First-principles data

formula & symmetry & method & volume [Å³/atom] & experimental value \\
\hline
Pr4Te3Se & Pm-3m & r2SCAN+rVV10 & 31.4 & - \\
CdIn3AsTe4 & P1 & r2SCAN+rVV10 & 33.6 & - \\
CeHf3O8 & P-1 & HSE06 hybrid DFT & 12.2 & - \\
Sr2MnHfO6 & I4/m & r2SCAN+U & 12.3 & - \\
Nb3Mo2 & I4/mmm & r2SCAN+rVV10 & 16.8 & - \\
Ba3Mn2RuO9 & R3m & r2SCAN+U & 13.4 & - \\
Hf5ZrN5 & C2/m & r2SCAN meta-GGA & 12.7 & - \\
Sc5ZrC4 & C2/m & r2SCAN meta-GGA & 15.7 & - \\
CsCl-type PdAl & - & r2SCAN meta-GGA & 14.2 & - \\
Ba3Ga2Ge2 & Immm & r2SCAN meta-GGA & 31.2 & - \\
Zn2In2S5 & P63mc & r2SCAN+rVV10 & 21.8 & Zn2In2S5 (R3m): volume 22.00 Å³/atom (diffraction) \\
La2NiSi & Pmc21 & r2SCAN+rVV10 & 23.8 & - \\
Hf5O2N5 & C2/m & r2SCAN meta-GGA & 11.6 & - \\
Hf2NbIn & P4/mmm & r2SCAN+rVV10 & 20.6 & - \\
Re3Rh & P63/mmc & r2SCAN meta-GGA & 14.4 & - \\
lithium orthogermanate (Li4GeO4) & Cmcm & r2SCAN meta-GGA & 9.5 & volume 9.60 Å³/atom (diffraction) \\